Simulation summary

r²SCAN gives IrPt2PdSi4 [Pm, no. 6] (-1% isotropic strain within the (001) plane) a volume of 14.6 Å^3/atom. PET-OMat-S (machine-learned potential) gives GeSi6C7 [I-4m2, no. 119] a GH of 175.8 GPa, a Young's modulus (Voigt–Reuss–Hill average) of 408.7 GPa, an elastic tensor component C11 of 468.1 GPa, an elastic tensor component C12 of 18.90 GPa, an elastic tensor component C13 of 118.6 GPa and an elastic tensor component C33 of 366.2 GPa. PET-MAD-S 1.6+D3(BJ) (machine-learned potential) predicts that LiBiSn2O6 [R3, no. 146] (P = 8 GPa) has a volume of 11.7 Å^3/atom. PBE+U gives K2CdCrF7 [Imma, no. 74] a magnetic moment of 0.27 μ_B/atom. GGA-PBEsol gives FeCo2Ni [P-6m2] a magnetic moment of 1.53 μ_B/atom. r²SCAN predicts that CaZnF4 [Cmmm, no. 65] (remark: doubtful: it includes the strain energy of another functional's geometry) has an E_f of -3.36 eV atom⁻¹. GGA-PBEsol gives SnGeSe2 [R-3m, no. 166] a volume of 23.7 Å^3/atom. HSE06@PBE gives 4H-SiC ((0001) biaxial strain, ε∥ = +2.4%, ε⊥ = 0) a computed VBM–CBM gap of 3.05 eV. When unstrained SiC (4H, P63mc) is measured, the band gap is 3.26 eV (300 K). GGA-PBE predicts that CrTaS4 [P-6m2] (+4.5% biaxial strain in the (0001) plane) has an electronic DOS in a window of about ±0.2 eV centered on the Fermi energy of 0.592 states/eV per atom. rev-vdW-DF2 gives ZrSnSe4 [Cmmm] (at 1.5 GPa) a volume of 27.2 Å^3/atom. GFN1-xTB (tight binding) gives a sheet of NbWSe4 an electronic DOS in a window of about ±0.2 eV centered on the Fermi energy of 0.689 states/eV per atom. LDA predicts that Co2ZrSnH6 [Amm2, no. 38] (moments aligned ferromagnetically) (remark: doubtful) has a largest single-site spin moment (m_max) of 0.000 Bohr magnetons. r²SCAN predicts that ZrO2 [P42/nmc, no. 137] has a CBM effective mass of 0.83 m0. PBE+D3(BJ) gives NaHF2 [R-3m, no. 166] (-1.2% [0001] uniaxial strain) an E_strain of 0.391 meV/atom and a uniaxial stress σ (positive in tension) of -0.837 GPa. MACE-MPA-0 (machine-learned potential) predicts that C2SiN4 [Cc, no. 9] has an E_f of 0.19 eV atom⁻¹. WC gives CoNi3 [I4/mmm] (+2% uniaxial strain along [001]) a magnetic moment of 0.90 μ_B/atom. In the lab, unstrained CoNi3 (alloy, Fm-3m) shows a saturation moment per atom of 0.9625 μB (magnetic induction). GGA-PBEsol predicts that ferroelectric LiNbO3 [R3c, no. 161] has a mass density of 4.667 g/cm3, an average nearest-neighbour interatomic distance of 1.917 Å, a cell length a of 5.134 Å, a unit-cell edge length c of 13.83 Å and a minimum pair distance r_min around Nb sites of 1.884 Å. Experiment gives it a density of 4644 kg/m³ (single crystal, 277 K) and a = 5.15, c = 13.864 Å (single crystal, congruent composition, Li/Nb = 0.944). r²SCAN predicts that Li2TaNbO6 [R3, no. 146] (P = 6 GPa) has a harmonic average of the effective mass of holes over crystal directions of 2.259 m0. PET-OMat-S (machine-learned potential) gives A15 Ti3Au an E_f of -0.37 eV atom⁻¹. RPBE gives Sr2TiMnO6 [P4/mmm, no. 123] (remark: not the ground state) a largest single-site spin moment (m_max) of 2.769 Bohr magnetons. LDA gives NiSc [Pm-3m, no. 221] (+3% isotropic strain within the (001) plane) (remark: without LO-TO splitting) a top zone-centre optical mode of 186 cm⁻¹. PW91 gives ZrC2O6 [C222] (remark: doubtful: it includes the strain energy of another functional's geometry) an E_f of -1.64 eV atom⁻¹. PBE0@PBE predicts that In2SiF6 [Fm-3m] has a computed VBM–CBM gap of 5.40 eV. PET-MAD-S 1.6 (machine-learned potential) gives PtNiGeSi [P21/m, no. 11] (+1.5% [010] uniaxial strain) a volume of 14.3 Å^3/atom. r²SCAN gives Ni8GeSi7 [Cm] (remark: doubtful: it includes the strain energy of another functional's geometry) an E_f of -0.44 eV atom⁻¹. GGA-PBE predicts that SnSi2Ge3 [Imm2, no. 44] (+1.2% isotropic strain within the (001) plane) has a cell length a of 4.145 Å, a unit-cell edge length b of 12.43 Å, a unit-cell edge length c of 5.757 Å, a mass density of 4.398 g/cm3, an average nearest-neighbour interatomic distance of 2.475 Å and a shortest Sn nearest-neighbour distance of 2.635 Å. GGA-PBEsol predicts that Sr2CuO3 [Immm, no. 71] (constrained to the Ca2CuO3 lattice) has an average nearest-neighbour interatomic distance of 2.039 Å and an average distance from the Sr site to its 7 nearest neighbors of 2.447 Å. CHGNet 0.3.0 (machine-learned potential) predicts that SnSiO4 [Cmmm, no. 65] (+3.6% [100]/[001] shear strain) (remark: without LO-TO splitting) has a top zone-centre optical mode of 808 cm⁻¹. GGA-PBEsol predicts that Ta8Nb2C5 [C2/m, no. 12] (uniaxial [100] strain of +4.5%, laterally clamped) has an electronic DOS in a window of about ±0.4 eV centered on the Fermi energy of 0.345 states/eV per atom, an E_strain of 38.80 meV/atom and a uniaxial stress σ (positive in tension) of 18.88 GPa. GGA-PBE gives Ba3Al2Si2 [Immm, no. 71] (-3% isotropic strain within the (100) plane) a volume of 30.1 Å^3/atom. As measured, unstrained Ba3Al2Si2 (Immm) has a volume of 29.86 Å³/atom (diffraction). GGA-PBEsol gives NiAs-type TiTe [P63/mmc, no. 194] a volume of 20.4 Å^3/atom. In the lab, it shows a volume of 20.34 Å³/atom (diffraction). PET-MAD-S 1.6 (machine-learned potential) predicts that Mg14AlBi [P-6m2, no. 187] has a volume of 22.6 Å^3/atom.